V-Al-Sn compound V6AlSn (Pm-3, #200) | r2SCAN+rVV10 | density of states within about 0.2 eV of the Fermi level: 1.704 states/eV per atom
Zr-Ru-In compound Zr2RuIn (P4/mmm, #123) | PET-OMAD-S (machine-learned potential) | lowest optical phonon at the zone centre (negative if imaginary): 89.31 cm⁻¹
CrGeF6 (R-3, #148) | MACE-MPA-0 (machine-learned potential) | volume: 15.0 Å³ per atom
indium chromium nickel oxide (In3Cr2NiO6) (C2/m, #12) | HSE06 (remark: not the ground state; doubtful: the reference from which the result counts may be unsound) | energy of mixing from InCrO2 and InNiO2 in the R-3m structure: -8.345 meV/atom
InGa5N3As3 (P3m1) | PBEsol (remark: without LO-TO splitting) | highest zone-center phonon frequency: 572 cm⁻¹
Zn2Ga2Sn2Sb5P (C2) | PET-OMat-S (machine-learned potential) | volume: 30.3 Å³ per atom
Fr2MnI2Cl4 (I4/mmm, #139), -1% equibiaxial strain in (001) | r2SCAN+rVV10 | net magnetic moment: 0.33 μB per atom
Ti-Cu compound Ti3Cu4 (I4/mmm, #139) | HSE06 | volume: 13.9 Å³ per atom [experiment: volume 13.86 Å³/atom (diffraction)]
TbGeBi (Cmcm) | r2SCAN | volume: 25.8 Å³ per atom
Hg3CdSe2Te2 (Pmm2, #25) | SOGGA | formation energy: -0.20 eV per atom
ZrAgIn (P63/mmc) | HSE06 | density of states within about 0.2 eV of the Fermi level: 0.569 states/eV per atom | shear modulus (Hill average): 55.35 GPa | Young's modulus (Hill average): 140.6 GPa | Poisson's ratio (Hill average): 0.270 | longitudinal speed of sound in a polycrystal: 4.558 km/s | transverse speed of sound in a polycrystal: 2.557 km/s
magnesium titanium oxide (Mg2TiO4) (C2/m, #12), same cell size and shape as Mg2HfO4 | N12 | mean electronic relative permittivity: 4.252 | long-wavelength refractive index (mean over directions): 2.062 [experiment: unstrained Mg2TiO4 (cubic, Fd-3m): refractive index 1.959 (at 589 nm)]